Computed values

Formula, Symmetry, Theory, Longitudinal sound speed cl [km/s], S-wave velocity VS [km/s], ΘD [K], measured
hcp zinc metal, P6₃/mmc, optB88-vdW, 3.88, 2.21, 274, "longitudinal speed of sound 4210 m/s, or 4.21 km/s (rolled), transverse speed of sound 2.41 km/s (polycrystal, 293 K), Debye temperature 234 K (3-layer polytype, calorimetric, Debye curve fitted where Cm = half of 3R)"
L10 iron platinum, -, DFT-LDA, 5.03, 2.74, 385, "FePt (L1_0, P4/mmm): Debye temperature 340 K (correlated Debye model)"
hcp Hf, P63/mmc, SCAN, 3.67, 1.98, 236, "longitudinal speed of sound 3.84 km/s (polycrystal), transverse speed of sound 2000 m/s (hcp), Debye temperature 252 K (low-temperature value)"
AlB2-type chromium diboride, P6/mmm, vdW-DF2, 9.30, 5.64, 916, "Debye temperature 690 K (calorimetric, low temperature, acoustic modes only convention, low-temperature heat capacity)"
CoSb3, Im-3, revPBE, 4.60, 2.77, 314, "longitudinal speed of sound 4.59 km/s, transverse speed of sound 2.64 km/s, Debye temperature 307 K (from the speed of sound)"
tetragonal RhTi, -, GGA-PBEsol, 5.74, 2.54, 350, RhTi (phase not stated): Debye temperature 383 K (calorimetric)
Heusler NbNi₂Sn, -, r2SCAN+rVV10, 5.24, 2.27, 305, "Debye temperature 206 K (calorimetric, low-temperature specific heat)"
W, Im-3m, revPBE, 5.14, 2.81, 368, "longitudinal speed of sound 5.18 km/s (ultrasonic), transverse speed of sound 2.91 km/s, Debye temperature 315 K (bcc, calorimetric)"
elemental barium-I, -, GGA-PBEsol, 2.12, 1.26, 102, "longitudinal speed of sound 2080 m/s, or 2.08 km/s (bcc, 293 K), transverse speed of sound 1160 m/s (295 K), Debye temperature 110 K (bcc)"
rock-salt NaF, Fm-3m, r2SCAN+D3, 6.05, 3.56, 511, "longitudinal speed of sound 5.666 km/s (isotropic speed), transverse speed of sound 3.323 km/s (NaCl structure, polycrystal, derived from elastic constants and density, VRH average), Debye temperature 492 K (NaCl structure, 298 K, from elastic constants)"
orthorhombic lanthanum nickel dicarbide, Amm2, GGA-PBEsol, 6.19, 3.52, 486, "Debye temperature 445 K (orthorhombic Amm2, calorimetric, low-temperature specific heat)"
rock-salt silver monobromide, -, revPBE+D3, 3.01, 1.24, 139, "longitudinal speed of sound 3.06 km/s (low temperature, LA phonon velocity near zone centre), Debye temperature 144 K (298 K, calorimetric, room temperature fit)"
tetragonal thallium indium telluride, -, vdW-DF2, 2.22, 1.20, 116, Debye temperature 148 K (TlSe type)
cubic elemental chromium, Im-3m, MS2, 7.01, 4.52, 641, "longitudinal speed of sound 6.6 km/s (ultrasonic), transverse speed of sound 3999 m/s (bcc, polycrystal), Debye temperature 630 K (calorimetric, low-temperature limit)"
hexagonal LuCo₃B₂ (lutetium cobalt boride), P6/mmm, r2SCAN+D3, 6.52, 3.87, 585, "Debye temperature 476 K (calorimetric, specific heat)"
B2 InPd, -, PBE+D3, 4.09, 1.82, 230, -
TlGaTe2, I4/mcm, r²SCAN, 2.51, 1.42, 147, Debye temperature 155 K (TlSe type)
Cd2Re2O7, Fd-3m, r2SCAN+rVV10, 5.85, 3.18, 460, Debye temperature 458 K
grossular (Al₂Ca₃O₁₂Si₃), -, LAK, 9.50, 5.58, 841, "longitudinal speed of sound 9.31 km/s (grossular (garnet)), transverse speed of sound 5.43 km/s (grossular (garnet)), Debye temperature 824 K (grossular garnet, 300 K)"
Ni2ZrSn, Fm-3m, optB86b-vdW, 5.03, 2.36, 314, "Debye temperature 318 K (calorimetric, low-temperature specific heat)"
Ir3Ge7-type trimolybdenum heptaantimonide, -, revPBE, 4.57, 2.51, 293, "Debye temperature 283 K (polycrystal, calorimetric, relaxation calorimetry)"
tetragonal Pd-Pb compound PdPb₂, I4/mcm, LAK, 2.45, 1.04, 116, "Debye temperature 152 K (calorimetric, low-temperature specific heat)"
monoclinic BrFeO₅Te₂, P2₁/c, PBE+U, 3.12, 1.72, 210, -
orthorhombic dicalcium cuprate, Immm, optB88-vdW, 6.99, 3.95, 551, "Debye temperature 521 K (single crystal, calorimetric, heat capacity)"